DFT results

## Ge15Si (space group P3m1), -2.4% biaxial strain in the (0001) plane
Tersoff (force field) results
average volume per atom: 21.6 Å3/atom

## TaWN2 (space group Pmm2)
DFT-PBE results
average volume per atom: 10.6 Å3/atom

## TaGe (space group F-43m)
DFT-PBEsol results
average volume per atom: 24.1 Å3/atom

## rock-salt AgF (space group Fm-3m)
DFT-PBE results
average volume per atom: 15.8 Å3/atom
experiment: volume = 14.89 Å³/atom (diffraction)

## YAP (AlYO3)
MACE-MPA-0+D3(BJ) (machine-learned potential) results
average volume per atom: 10.3 Å3/atom
experiment: AlYO3 (P63/mmc): volume = 12.34 Å³/atom (diffraction)

## SnGaCu (space group I4mm)
DFT-PBE results
average volume per atom: 19.1 Å3/atom

## CsGaOSe (space group Pmm2), at 1 GPa
DFT-PBE results
average volume per atom: 26.0 Å3/atom

## In2PAs (space group P-4m2)
DFT-r2SCAN results
average volume per atom: 27.1 Å3/atom

## InB5N6 (space group P-62m)
PET-OMAD-S+D3(BJ) (machine-learned potential) results
average volume per atom: 9.7 Å3/atom

## TiMoCoAl5 (space group P4/mmm)
RPBE results
average volume per atom: 14.9 Å3/atom

## CrPCl (space group P-6m2), at 4 GPa
rev-vdW-DF2 results
average volume per atom: 18.2 Å3/atom

## HfSi2N4 (space group Pm)
PET-OMat-S (machine-learned potential) results
average volume per atom: 12.3 Å3/atom

## Zn4SeTe3 (space group R3m), -0.75% uniaxial strain along [0001]
Stillinger-Weber (force field) results
average volume per atom: 26.8 Å3/atom

## AlBAs2 (space group P3m1)
PW91 results
average volume per atom: 18.6 Å3/atom

## SnSc2BaO6 (space group P4/mmm)
MACE-MPA-0 (machine-learned potential) results
average volume per atom: 14.1 Å3/atom

## zinc-blende GaAs (space group F-43m)
r²SCAN+rVV10 results
average volume per atom: 22.5 Å3/atom
experiment: volume = 22.59 Å³/atom (diffraction)